| Compound | Space group | Theory | Remark | Volume per atom [Å³/atom] | observed |
|---|---|---|---|---|---|
| trigonal AlSc2Ga3N6 | #157 | GGA-PBEsol | - | 12.1 | - |
| Sb4Se3Te3 | P1 | PET-OMAD-S+D3(BJ) (machine-learned potential) | - | 27.1 | - |
| zinc-blende SiGe | - | LDA | - | 21.1 | - |
| FeCoAl2 | Fm-3m | r²SCAN | - | 11.4 | - |
| monoclinic MoWS2Te2 | #8 | r2SCAN+D3(BJ) | - | 21.1 | - |
| Li2TiSiO5 | P4/nmm | rigid-ion Morse (force field) | doubtful: it relaxed to a cell whose proportions differ from the given one's by over 8% | 9.7 | - |
| Bi2Te3 | R-3m | PBE+D3(BJ) | - | 33.4 | volume 33.95 Å³/atom (diffraction) |
| Te-I | - | GGA-PBE | - | 35.0 | volume 33.94 Å³/atom (diffraction) |
| hexagonal Na6SbBi | #187 | GGA-PBE | - | 30.7 | - |
| WO3 | P21/c | GGA-PBEsol | - | 13.5 | WO3 (P4/nmm): volume 13.83 Å³/atom (diffraction) |
| rock-salt ZrN | Fm-3m | MS2 | - | 12.0 | volume 11.99 Å³/atom (diffraction) |
| monoclinic Ge3SnSi2N8 | #6 | rev-vdW-DF2 | - | 12.7 | - |